Computed values

Compound; Space group; Case; measured; Theory; Remark; Result
Fe2PtAl3; P4/mmm; -; -; PET-OMat-S (machine-learned potential); -; bulk modulus 175 GPa
MgHgCdS3; P3m1; -; -; r2SCAN meta-GGA; -; mean electron mass 0.15 m_e
Au3Te6BrCl2; P1; -; -; DFT-LDA; -; calculated band gap 0.00 eV
MgZnSSe; Pm; (001) plane strained biaxially by -0.8%; -; DFT (PBEsol); -; "lowest optical phonon at the zone centre (negative if imaginary) 55.98 cm⁻¹; mean electronic relative permittivity 5.495; long-wavelength refractive index (mean over directions) 2.344"
MnWC2; P6_3/mmc; -; -; SevenNet-0 (machine-learned potential); -; volume 9.8 Å³/atom
W2MoSe6; P-6m2; (0001) plane strained biaxially by -0.75%; -; HSE06+D3; doubtful; hole mass (harmonic mean over directions) 0.925 m_e
Ba2CoAgN; P4/mmm; -; -; PET-OMat-S (machine-learned potential); without LO-TO splitting; top optical phonon 717 cm-1
Rb2NbBr2I4; C2/m; +1% uniaxial deformation along [100]; -; SevenNet-0 (machine-learned potential); -; volume 42.4 Å³/atom
WRh2; I4/mmm; -; -; DFT (PBEsol); -; bulk modulus 292 GPa
HfScZn4; P63mc; -; -; r2SCAN meta-GGA; -; "elastic constant C33 202.3 GPa; elastic constant C44 67.92 GPa; Poisson's ratio (Hill average) 0.239; longitudinal speed of sound in a polycrystal 4.873 km/s; transverse speed of sound in a polycrystal 2.854 km/s; elastic Debye temperature 371.9 K"
CuAlSe2; Fdd2; -; CuAlSe2 (I-42d): volume 21.54 Å³/atom (diffraction); DFT (PBEsol); -; volume 21.3 Å³/atom
wurtzite CdS; -; (10-10) plane strained biaxially by -2%; unstrained CdS (P63mc): volume 25.12 Å³/atom (diffraction); Stillinger-Weber (force field); -; volume 24.1 Å³/atom
CaSc2O4; Pnma; pressurized to 5 GPa; CaSc2O4 (Pnma) at ambient pressure: volume 11.80 Å³/atom (diffraction); rigid-ion Morse (force field); -; volume 11.5 Å³/atom
Ag2Rh5; I4/mmm; -; -; HSE06 hybrid DFT; -; volume 14.6 Å³/atom
TiS3; P2_1/m; -; a = 4.948, b = 3.379, c = 8.748 Å (single crystal, single-crystal X-ray diffraction, on the paper's own axes), density 3.25 g/cm³ (x-ray); HSE06+D3; -; "lattice constant a 4.945 Å; lattice constant b 3.378 Å; lattice constant c 8.902 Å; density 3.241 g/cm³; mean distance to the nearest neighbour 2.226 Å; β of the conventional cell 96.92 °"
zinc-blende MgS; -; -; -; DFT-LDA; doubtful: it includes the strain energy of another functional's geometry; energy relative to the P3m1 structure 1.86 meV/atom